Computed values

Compound & Symmetry & Case & measured & Functional & Remark & Result \\
\hline
tetragonal Fe3PtNi4 & P4/mmm & - & - & MACE-MPA-0 (machine-learned potential) & - & elastic constant C44 121.5 GPa; VRH Poisson's ratio 0.309; isotropic aggregate VP 5.562 km s⁻¹; polycrystalline transverse sound velocity 2.925 km s⁻¹; θD^el 425.7 K \\
rhombohedral ordered Mg0.75Zn0.25O & R-3m & - & - & MACE-MPA-0 (machine-learned potential) & - & elastic constant C44 74.18 GPa \\
trigonal HfZrTaN3 & P3m1 & - & - & PET-OMat-S (machine-learned potential) & - & elastic constant C44 170.8 GPa; VRH Poisson's ratio 0.311; isotropic aggregate VP 5.979 km s⁻¹; polycrystalline transverse sound velocity 3.128 km s⁻¹; θD^el 461.7 K \\
trigonal Hf2CrN3 & P-3m1 & - & - & SevenNet-l3i5 (machine-learned potential) & - & elastic constant C44 119.7 GPa; VRH Poisson's ratio 0.342; isotropic aggregate VP 6.217 km s⁻¹; polycrystalline transverse sound velocity 3.049 km s⁻¹; θD^el 463.4 K \\
Y2AlCoO6 & P-6m2 & - & - & MACE-MPA-0 (machine-learned potential) & not the ground state & elastic constant C44 101.0 GPa \\
trigonal SnSi5 & P3m1 & - & - & PET-OMat-S (machine-learned potential) & - & elastic constant C44 41.88 GPa; VRH Poisson's ratio 0.234; Vickers hardness predicted by an empirical model 7.167 GPa; isotropic aggregate VP 6.579 km s⁻¹; polycrystalline transverse sound velocity 3.874 km s⁻¹; θD^el 451.6 K \\
Ru & Fm-3m & - & Ru (hcp, P63/mmc): Poisson's ratio = 0.25 (298 K, annealed), longitudinal speed of sound = 6530 m/s (293 K), transverse speed of sound = 3740 m/s; Ru (hexagonal, P63/mmc): Debye temperature = 600 K (approximate) & r2SCAN & - & elastic constant C44 268.6 GPa; VRH Poisson's ratio 0.247; isotropic aggregate VP 6.981 km s⁻¹; polycrystalline transverse sound velocity 4.047 km s⁻¹; θD^el 560.9 K \\
tetragonal HgAlGaSe4 & I-4 & - & - & PET-MAD-S 1.6 (machine-learned potential) & - & elastic constant C44 30.70 GPa; VRH Poisson's ratio 0.259; isotropic aggregate VP 3.423 km s⁻¹; polycrystalline transverse sound velocity 1.952 km s⁻¹; θD^el 217.5 K \\
alpha-WC & - & keeping the WN lattice & unstrained WC (P-6m2): C44 = 328 GPa (single crystal, ultrasonic pulse-echo), longitudinal speed of sound = 6.89 km/s (ultrasonic), transverse speed of sound = 4.18 km/s (ultrasonic); unstrained WC (hexagonal, P-6m2): Poisson's ratio = 0.22, Debye temperature = 493 K (calorimetric, computed per mole of metal atoms only, low-temperature specific heat) & MACE-MPA-0 (machine-learned potential) & - & elastic constant C44 266.1 GPa; VRH Poisson's ratio 0.292; isotropic aggregate VP 7.679 km s⁻¹; polycrystalline transverse sound velocity 4.161 km s⁻¹; θD^el 645.1 K \\
hexagonal Mg2Hf3O8 & P6_3mc & - & - & SevenNet-l3i5 (machine-learned potential) & - & elastic constant C44 36.24 GPa; VRH Poisson's ratio 0.300; isotropic aggregate VP 5.313 km s⁻¹; polycrystalline transverse sound velocity 2.841 km s⁻¹; θD^el 405.5 K \\
trigonal ordered In0.875Ga0.125Te0.125Se0.875 & P3m1 & - & - & PET-MAD-S 1.6+D3(BJ) (machine-learned potential) & - & elastic constant C44 9.77 GPa; VRH Poisson's ratio 0.269 \\
rhombohedral YGaN2 & R-3m & - & - & PET-MAD-S 1.6 (machine-learned potential) & - & elastic constant C44 70.39 GPa; VRH Poisson's ratio 0.355; isotropic aggregate VP 6.364 km s⁻¹; polycrystalline transverse sound velocity 3.016 km s⁻¹; θD^el 442.2 K \\